GGA-PBEsol gives ordered Mg0.5Zn0.5RhN (space group #123) a volume of 11.8 Å³ per atom.

AM05 predicts that α-WO3 (space group #130) (+1.5% axial strain in the [110] direction) has a volume of 13.9 Å³ per atom. Experiment gives unstrained WO3 (P4/ncc) a volume of 13.74 Å³/atom (diffraction).

GGA-PBEsol predicts that Sr2Cr3As2O2 (space group I-4m2) has a net magnetic moment of 0.36 μB per atom.

GFN1-xTB (tight binding) gives diamond cubic Sn (-2% axial strain in the [110] direction) a volume of 34.2 Å³ per atom. In the lab, unstrained Sn (Fd-3m) shows a volume of 34.19 Å³/atom (diffraction).

DD-RSH-CAM gives TaAlPb2O6 (space group #225) a calculated band gap of 4.16 eV.

r²SCAN gives La2CdCuSi2 (space group P-6m2) (remark: doubtful) a resistivity at 300 K of 197.8 μΩ cm.

GGA-PBEsol gives CsI2 (space group #12) a lowest optical phonon at the zone centre (negative if imaginary) of 11.97 cm⁻¹, a mean electronic relative permittivity of 4.609 and a long-wavelength refractive index (mean over directions) of 2.147.

r2SCAN+rVV10 gives 1T-HfS2 (space group #164) (+1.5% axial strain in the [11-20] direction) an energy relative to the unstrained cell of 2.131 meV/atom and a uniaxial stress, positive in tension of 2.124 GPa.

vdW-DF3-opt2 gives wurtzite BeSe a volume of 17.1 Å³ per atom.

GGA-PBEsol predicts that K3H2F (space group P-3m1) (remark: without LO-TO splitting) has a highest zone-center phonon frequency of 802 cm⁻¹.

r²SCAN gives GaAg2BS4 (space group #82) an elastic Debye temperature of 264.6 K.

r²SCAN predicts that LiGaSSe (space group I212121) (remark: without LO-TO splitting) has a highest zone-center phonon frequency of 361 cm⁻¹.

r2SCAN+rVV10 predicts that AuCo7 (space group #225) has a net magnetic moment of 1.65 μB per atom.

PET-OMat-S (machine-learned potential) predicts that PdCaO3 (space group #148) has a bulk modulus of 127 GPa.

r²SCAN gives YCdRbBr5Cl (space group #1) (+1% axial strain in the [001] direction) a longest distance from Y to its first shell of neighbours of 2.813 Å and a mean transverse strain of -0.222 %.

PET-OMAD-S (machine-learned potential) predicts that ZnTaZr (space group #74) (remark: without LO-TO splitting) has a highest zone-center phonon frequency of 272 cm⁻¹.

MGGAC predicts that NbSbO5 (space group P4/n) has a calculated smallest direct gap of 3.462 eV.

GGA-PBEsol gives ZnCd5SeS3Te2 (space group #8) ((010) in-plane biaxial strain of -2%) a lowest optical phonon at the zone centre (negative if imaginary) of 29.78 cm⁻¹.

r²SCAN gives LaSeF (space group #194) a volume of 21.2 Å³ per atom.

TASK predicts that SiGe (space group Imm2) (-0.8% biaxial strain in the (001) plane) has a calculated smallest direct gap of 0.981 eV.

r²SCAN gives YCuNiP2 (space group I-4m2) a formation energy of -0.89 eV per atom.

GGA-PBEsol gives CuAlTi2 (space group #123) a density of states within about 0.2 eV of the Fermi level of 1.146 states/eV per atom and a mean Fermi velocity of 3.034 10⁵ m/s.

vdW-DF-cx gives Sn8AuAg (space group #21) a density of states within about 0.2 eV of the Fermi level of 0.468 states/eV per atom.

OFR2 predicts that AlZnBTe4 (space group #82) has a formation energy of -0.21 eV per atom.